Calculated properties

(001)-oriented LiTiO2 surface (space group I41/amd), 4.2 Å thick film by r2SCAN+rVV10 => calculated band gap 0.00 eV
SnPtSe4 (space group P21/m) by DFT (LDA) (remark: doubtful: the gap is so narrow that the bands may be crossed or inverted) => calculated band gap 0.13 eV
(110)-oriented AuAgIn surface (space group F-43m), 9.0 Å thick film by DFT-PBEsol => calculated band gap 0.00 eV
ScInN2, (010)-oriented slab, film thickness ~8 Å, {110}-oriented with respect to the parent cubic axes, Al in place of the outermost Sc by DFT (r2SCAN) => calculated band gap 0.00 eV
HfSn2S5Se (space group Cm), nanosheet, 2 layers thick by DFT (LDA) => calculated band gap 0.38 eV
YScPt2Bi2 (space group P-4m2) by DFT-PBEsol => calculated band gap 0.00 eV
cubic magnesium germanide by HSEsol => calculated band gap 0.50 eV; vs measured: band gap = 0.54 eV (antifluorite, 298 K)
SnGeS4 (space group I41/a) by PBE+D3(BJ) => calculated band gap 0.96 eV
LuNbO4 (space group Cmmm) by HSE06@PBE => calculated band gap 4.29 eV
In3GaAlP5 (space group R3m), (11-20) surface, 6.1 Å film by HSE03 => calculated band gap 1.12 eV
hexagonal close-packed ruthenium by DFT-PBE => calculated band gap 0.00 eV; vs measured: band gap = 0 eV (a metal, no gap)
aluminum antimonide (space group F-43m) by WC => calculated band gap 1.14 eV; vs measured: band gap = 1.6 eV (zincblende, 0 K)
(10-10)-oriented C14 Be2V surface (space group P63/mmc), 3.8 Å thick film by DFT-PBEsol => calculated band gap 0.00 eV
(11-20)-oriented MgCdZnO3 surface (space group P3m1), 7.9 Å thick film by DFT-PBE => calculated band gap 0.92 eV
SiSSe (space group Pc) by mBJ => calculated band gap 2.98 eV
(110)-oriented FeSi-type PtAl surface, 10.3 Å thick film by DFT-PBEsol => calculated band gap 0.00 eV; vs measured: bulk PtAl (cubic chiral B20 (FeSi type), P213): band gap = 0 eV (metallic, no gap)
KMgSb (space group P4/nmm) by HSE06@PBE => calculated band gap 1.86 eV
CoNiAl2 (space group P21), (001) surface, 13.7 Å film by vdW-DF2 => calculated band gap 0.00 eV
(100)-oriented HInO2 surface (space group Pmn21), 10.0 Å thick film by PBE+D4 => calculated band gap 1.51 eV; vs measured: HInO2 (Pmn21): optical gap = 3.7 eV (at an unstated temperature, by diffuse reflectance, on a powder)
NiCu2 (space group Immm) by DFT (r2SCAN) => calculated band gap 0.00 eV
(110)-oriented zinc-blende gallium phosphide surface, 5.8 Å thick film by HSE06@PBE => calculated band gap 1.00 eV; vs measured: bulk GaP (F-43m): band gap = 2.35 eV (an indirect gap, at 1.3 K)
(010)-oriented Ga4AlAs5 surface (space group Cm), 4.0 Å thick film by HSE06@PBE => calculated band gap 2.30 eV; vs measured: Al0.2Ga0.8As (alloy, F-43m): band gap = 1.7 eV (film, host layers of quantum well solar cell)
(11-20)-oriented Cd5SSe2Te2 surface (space group R3m), 4.5 Å thick film by PW91 => calculated band gap 2.18 eV
(110)-oriented zinc-blende tin carbide surface (space group F-43m), 5.3-Å-thick slab passivated with hydrogen by DFT (r2SCAN) => calculated band gap 2.58 eV